Computed values

Compound; Space group; System; Method; Remark; Result; experimental value
ordered Cd0.8Zn0.2Te; I-4m2, No. 119; -; HSE06; -; calculated band-gap energy 1.58 eV; Cd0.8Zn0.2Te (alloy, F-43m): optical gap = 1.57 eV (300 K, transmission cut-on energy, optical transmission)
cesium lithium magnesium oxide (CsLiMgO2); C2/m, No. 12; -; r2SCAN+rVV10; -; effective mass of electrons 0.70 m₀; -
antiperovskite Mn3ZnN; Pm-3m; -; r2SCAN; without LO-TO splitting; top zone-centre optical mode 648 cm⁻¹; -
Li3ScPd4; Im-3m; -; PBEsol; -; E_f -0.55 eV per atom; -
rubidium potassium cadmium telluride (RbKCdTe2); I-4m2, No. 119; -; HSE06; -; E_f -0.77 eV per atom; -
Mn3Ir intermetallic; Pm-3n, No. 223; -; SevenNet-0 (machine-learned potential); not the ground state; "polycrystalline shear modulus in the Voigt-Reuss-Hill approximation 51.91 GPa; Young's modulus E in the Hill approximation 122.6 GPa; stiffness matrix element C11 187.1 GPa; stiffness matrix element C12 2.55 GPa; stiffness matrix element C44 34.61 GPa; Poisson's ratio from the Hill-averaged bulk and shear moduli 0.181"; -
GaB3P3Sb; Cm, No. 8; -; r2SCAN+SOC; -; E_f -0.15 eV per atom; -
ordered Hf0.5Zr0.5Cu; P4mm, No. 99; lattice fixed to that of HfZrAg2; PBEsol; -; "ρ_ph(300 K) in the ab plane 24.77 μΩ·cm; phonon-induced electrical resistivity in the c direction at 300 K 37.56 μΩ·cm; e-ph coupling constant 0.438; electronic mean free path ℓ at 300 K 4.755 nm"; -
CoRuAu2 intermetallic; I-4m2, No. 119; lattice fixed to that of RuRhAu2; HSE06; -; net spin moment 1.16 Bohr magnetons per atom; -
Rb2TaCl3F; Immm, No. 71; -; PBEsol; -; volume 24.1 Å^3/atom; -
YCdNS; R-3m, No. 166; lattice fixed to that of YZnNS; rVV10; without LO-TO splitting; top zone-centre optical mode 349 cm⁻¹; -
strontium manganese tungsten oxide (Sr2MnWO6); I4/m, No. 87; -; PET-OMat-S (machine-learned potential); "not the ground state; without LO-TO splitting"; top zone-centre optical mode 786 cm⁻¹; Sr2MnWO6 (P21/c): highest zone-centre phonon = 830 cm⁻¹ (powder, Raman)